First-principles data

Ni2P (No. 189)
functional: PET-OMATPES (a learned potential that was trained on r2SCAN), at its own relaxed structure and not DFT's
volume: 10.9 Å³ per atom
experimental value: volume 11.17 Å³/atom (diffraction)

AlN (F-43m)
functional: PBE0
computed least direct gap: 6.31 eV
experimental value: AlN (F-43m): smallest direct gap 5.93 eV (film, spectroscopic ellipsometry)

CaZn2 (No. 74)
functional: LDA
bulk modulus: 59 GPa

tetradymite-type Sb2Te2Se
functional: MS2
formation energy: -0.17 eV per atom

Fe2MnSi (Fm-3m)
functional: vdW-DF3-opt2
volume: 10.7 Å³ per atom
experimental value: volume 10.92 Å³/atom (diffraction)

CsErZnSe3 (No. 63)
functional: rVV10
lattice constant a: 4.169 Å
lattice constant b: 15.829 Å
lattice constant c: 10.953 Å
experimental value: a = 4.117, b = 15.816, c = 10.857 Å (153 K, diffraction, on the paper's own axes)

Co2B (No. 140)
functional: r2SCAN+D4
volume: 8.5 Å³ per atom
experimental value: volume 8.85 Å³/atom (diffraction)

antifluorite Rb2S (Fm-3m)
functional: B3LYP
computed band gap: 3.13 eV

cubic CeO2
functional: HSE
lattice constant a: 5.394 Å
experimental value: a = 5.411 Å (fluorite, powder, after six TPR/OSC redox cycles, XRD)

CrAs (No. 62)
functional: r2SCANh
isotropic shear modulus: 67.4 GPa
isotropic Young's modulus: 166 GPa
isotropic Poisson's ratio: 0.232
elastic constant C11: 184 GPa
elastic constant C12: 70.5 GPa
elastic constant C13: 70.2 GPa

PbTaSe2 (No. 187)
functional: vdW-DF3-opt2
formation energy: -0.67 eV per atom

6H-Ba3ZnSb2O9
functional: revPBE+D3
volume: 14.6 Å³ per atom
experimental value: volume 14.29 Å³/atom (diffraction)